DFT results

L10 PtV
functional: PET-OMat-S (machine-learned potential)
V/N: 14 Å³/atom
measured: volume 14.08 Å³/atom (diffraction)

ZrTiB4 in Immm
functional: PET-MAD-S 1.6 (machine-learned potential)
V/N: 9 Å³/atom

F6HgInRb in P312, trigonal
functional: N12
V/N: 20 Å³/atom

MoS4Te in P2/m, monoclinic, biaxially strained by +1% in the (100) plane
functional: r²SCAN+rVV10
V/N: 23 Å³/atom

Al2Au2SSe3 in P1, triclinic
functional: DFT-r2SCAN
V/N: 21 Å³/atom

HfSi3C4 in R3m
functional: PET-OMAD-S (machine-learned potential)
V/N: 12 Å³/atom

AlGa3N2Sb2 in Pmm2, orthorhombic
functional: DFT-HSE06
V/N: 18 Å³/atom

SrCaNH in R3m
functional: DFT-HSE06
V/N: 18 Å³/atom

AlCu in Pm-3m, cubic, biaxially strained by +2.4% in the (001) plane
functional: EAM (force field)
V/N: 12 Å³/atom
measured: unstrained AlCu (C2/m): volume 14.03 Å³/atom (diffraction)

CaO2Sr in P4/mmm, tetragonal, 3/3 SL
functional: revTPSS
V/N: 16 Å³/atom

BGaP2 in P3m1, trigonal, under uniaxial strain of +1% in the [1-100] direction
functional: PET-OMAD-S (machine-learned potential)
V/N: 16 Å³/atom

GaIn3N3Sb in Cm, monoclinic
functional: DFT-r2SCAN
V/N: 20 Å³/atom